formula	space group	system	method	result	lab value
HfZrCSe	R3m	-1.2% biaxial strain in the (0001) plane	DFT (PBEsol)	unit-cell parameter a 3.393 angstrom; cell length c 18.86 angstrom; crystallographic density Dx 9.555 g/cm³; average nearest-neighbor distance 2.398 angstrom; min. Se–1NN distance 2.755 angstrom; maximum distance from Se to its first-shell neighbors 2.795 angstrom	-
Ga2Al2PAs3	Cm, monoclinic	uniaxially strained by -1% along [100]	DFT (PBEsol)	unit-cell parameter a 13.03 angstrom; lattice constant b 3.978 angstrom; cell length c 6.891 angstrom; crystallographic density Dx 4.238 g/cm³; average nearest-neighbor distance 2.403 angstrom; min. P–1NN distance 2.359 angstrom	-
SnSi4CGe4	Cm, monoclinic	-	DFT (PBEsol)	unit-cell parameter a 12.81 angstrom; lattice constant b 3.782 angstrom; cell length c 9.382 angstrom; crystallographic density Dx 4.478 g/cm³; average nearest-neighbor distance 2.238 angstrom; β (conventional cell) 119.5 deg	-
alpha-Al2S3	P61	+1% biaxial strain in the (0001) plane	DFT (PBE)	unit-cell parameter a 6.692 angstrom; cell length c 17.22 angstrom; crystallographic density Dx 2.241 g/cm³; average nearest-neighbor distance 2.270 angstrom; min. S–1NN distance 2.248 angstrom; maximum distance from S to its first-shell neighbors 2.490 angstrom	unstrained Al2S3 (P61): a = 6.423, c = 17.83 Å (single crystal, X-ray diffraction), density = 2.37 g/cm³
HfWCoSi2	I-4m2, tetragonal	+1.5% (001) biaxial strain	DFT (PBEsol)	unit-cell parameter a 3.782 angstrom; cell length c 10.45 angstrom; crystallographic density Dx 10.61 g/cm³; average nearest-neighbor distance 2.450 angstrom; min. W–1NN distance 2.399 angstrom; maximum distance from W to its first-shell neighbors 2.674 angstrom	-
CdI2-type platinum(IV) selenide	-	-	PBE+D3(BJ)	unit-cell parameter a 3.773 angstrom; cell length c 4.810 angstrom; crystallographic density Dx 9.886 g/cm³; average nearest-neighbor distance 2.526 angstrom	a = 3.724, c = 5.062 Å (trigonal, C6), density = 9.53 g/cm³
WMoN2	P-6m2, hexagonal	+1.2% (0001) biaxial strain	DFT (PBEsol)	unit-cell parameter a 2.866 angstrom; cell length c 22.57 angstrom; crystallographic density Dx 12.74 g/cm³; average nearest-neighbor distance 2.166 angstrom; min. N–1NN distance 2.156 angstrom; maximum distance from N to its first-shell neighbors 2.191 angstrom	-
HfPtS4	P2/m, monoclinic	-	PBE+D3(BJ)	unit-cell parameter a 5.634 angstrom; lattice constant b 3.590 angstrom; cell length c 5.862 angstrom; crystallographic density Dx 7.035 g/cm³; average nearest-neighbor distance 2.441 angstrom; β (conventional cell) 92.31 deg	-
Hf5C2N3	R-3m	-	DFT (PBE)	unit-cell parameter a 3.243 angstrom; cell length c 39.63 angstrom; crystallographic density Dx 13.22 g/cm³; average nearest-neighbor distance 2.276 angstrom; min. Hf–1NN distance 2.262 angstrom; maximum distance from Hf to its first-shell neighbors 2.327 angstrom	-
hafnium zirconate (HfZrO4)	P-4m2, tetragonal	-	DFT (PBE)	unit-cell parameter a 3.612 angstrom; cell length c 5.262 angstrom; crystallographic density Dx 8.074 g/cm³; average nearest-neighbor distance 2.076 angstrom; min. Zr–1NN distance 2.079 angstrom; maximum distance from Zr to its first-shell neighbors 2.079 angstrom	-
sinoite (disilicon dinitride oxide)	-	-2% (010) biaxial strain	DFT (PBEsol)	unit-cell parameter a 8.743 angstrom; lattice constant b 5.564 angstrom; cell length c 4.768 angstrom; crystallographic density Dx 2.869 g/cm³; average nearest-neighbor distance 1.659 angstrom; min. Si–1NN distance 1.624 angstrom	Si2N2O (Cmc21): a = 8.843, b = 5.473, c = 4.835 Å (diffraction, on the paper's own axes); unstrained Si2N2O (sinoite, Cmc21): density = 2.84 g/cm³
NaSr2MnAs3	Cm	-	DFT (PBE)	unit-cell parameter a 13.83 angstrom; lattice constant b 9.268 angstrom; cell length c 11.85 angstrom; β (conventional cell) 106.4 deg	-
CdZnS2	P3m1	-	DFT (PBEsol)	unit-cell parameter a 3.938 angstrom; cell length c 13.06 angstrom; crystallographic density Dx 4.581 g/cm³; average nearest-neighbor distance 2.389 angstrom; min. S–1NN distance 2.314 angstrom; maximum distance from S to its first-shell neighbors 2.513 angstrom	-
cubic CaVO3	-	under 3 GPa	DFT (PBE)	unit-cell parameter a 3.784 angstrom; crystallographic density Dx 4.259 g/cm³; average nearest-neighbor distance 2.049 angstrom; min. V–1NN distance 1.892 angstrom; maximum distance from V to its first-shell neighbors 1.892 angstrom; ΔV/V -1.530 %	CaVO3 (cubic perovskite, Pm-3m) at ambient pressure: a = 3.76 Å; CaVO3 (perovskite type, Pnma) at ambient pressure: density = 4.291 g/cm³ (X-ray cell volume)
WMoS2Te2	P-6m2	-	rev-vdW-DF2	unit-cell parameter a 3.351 angstrom; cell length c 13.25 angstrom; crystallographic density Dx 7.719 g/cm³; average nearest-neighbor distance 2.585 angstrom; min. Mo–1NN distance 2.458 angstrom; maximum distance from Mo to its first-shell neighbors 2.458 angstrom	-
Sb10Te3	R-3m	-1.5% biaxial strain in the (0001) plane	DFT (PBEsol)	unit-cell parameter a 4.251 angstrom; cell length c 74.94 angstrom; crystallographic density Dx 6.797 g/cm³; average nearest-neighbor distance 2.957 angstrom; min. Te–1NN distance 3.002 angstrom; maximum distance from Te to its first-shell neighbors 3.400 angstrom	unstrained Sb10Te3 (R-3m): a = 4.289, c = 75.51 Å (293 K, diffraction)